First-principles data

compound & symmetry & case & theory & remark & magnetic moment per atom [μ_B/atom] & expt. \\
\hline
Cr$_{3}$Al$_{4}$ & I4/mmm & - & TASK & - & 0.30 & - \\
GdCo$_{2}$Ge$_{2}$ & I4/mmm & +4.5% shear, axes [001] and [100] & r2SCAN & doubtful & 0.00 & - \\
Mn$_{2}$Fe$_{3}$Pd$_{2}$Ni$_{3}$ & P4/mmm & - & HSE06 & - & 2.07 & - \\
V3CoN2 & P63/mmc & - & PBEsol & - & 0.13 & - \\
half-Heusler DyAuPb & - & - & PBEsol & - & 1.60 & - \\
NbVSe$_{4}$ & Pm & - & r²SCAN+D3(BJ) & - & 0.33 & - \\
KFeF6 & R-3 & on the lattice of KOsF6 & vdW-DF-cx & - & 0.38 & - \\
GdNi2P2 & I4/mmm & -0.8% uniaxial strain along [100] & PBEsol & - & 1.38 & - \\
quaternary Heusler CrFeCoGe & F$\bar{4}$3m & ε$_{biax}$ = +1.6% in the (001) plane, all other strains zero & LDA & - & 0.75 & unstrained CrFeCoGe (F-43m): saturation moment per atom 0.75 μB (polycrystal, 5 K, M(H) in a PPMS) \\
PdMn & P4/mmm & - & PBEsol & - & 0.00 & - \\
ZrMn$_{4}$In & F$\bar{4}$3m & parallel spins & PBEsol & - & 0.36 & - \\
HfTa2VO8 & C222 & at 9 GPa & r2SCAN & - & 0.22 & - \\
Ir$_{5}$Co & Amm2 & spin spiral with a rotation angle of 90° & AM05 & - & 0.00 & - \\
MnAgK$_2$Br$_6$ & C2/m & spin-polarized, FM & LAK & - & 0.40 & - \\
CuAs$_{2}$O$_{4}$ & P4$_{2}$/mbc & +0.75% biaxial strain parallel to (110) & rev-vdW-DF2 & - & 0.14 & CuAs2O4 (P42/mbc): net moment 0.15 μB/atom (at 1.85 K, by SQUID magnetometry, on randomly oriented crystals) \\
Cr$_{2}$Se$_{3}$ & P$\bar{3}$1c & +1% biaxial strain parallel to (0001) & PBEsol & - & 1.20 & - \\